Computed values

* antiperovskite Sc3InN, at 6 gigapascals: PET-OMAD-S (machine-learned potential) volume 16.4 Å³ per atom; vs lab value: Sc3InN (Pm-3m) at ambient pressure: volume 17.60 Å³/atom (diffraction)
* C16H8F6O6S2 in P-1, at 1.5 gigapascals: HSE06+D3 volume 10.3 Å³ per atom; vs lab value: C16H8F6O6S2 (P-1) at ambient pressure: volume 11.34 Å³/atom (100 K, diffraction)
* CsY2H7 in Cmmm: DFT (LDA) volume 15.8 Å³ per atom
* LuCu2Si in Cmcm, +2% equibiaxial strain in (100): PET-OMat-S (machine-learned potential) volume 16.0 Å³ per atom
* ZrNi2In5 in I4/mmm: DFT-r2SCAN volume 18.7 Å³ per atom
* Cs2TiF2Br2Cl2 in Fmmm: DFT-r2SCAN volume 30.5 Å³ per atom
* CTe2 (carbon ditelluride) in P4_2/mnm, at 0.5 gigapascals: DFT (LDA) volume 29.1 Å³ per atom
* AgIn5 in Cmmm, +1.6% equibiaxial strain in (100): DFT-PBEsol volume 23.9 Å³ per atom
* HfBr2Cl in Amm2: r2SCAN+D3(BJ) volume 29.2 Å³ per atom
* TaWMo4CuIr in Pmm2, +1% equibiaxial strain in (010): HISS volume 15.3 Å³ per atom
* SrY2H8 in P4/mmm: DFT-HSE06 volume 14.8 Å³ per atom
* Na2Bi2O2SSe in Cm: DFT-PBEsol (remark: doubtful: it relaxed to a cell whose proportions differ from the given one's by over 8%) volume 18.9 Å³ per atom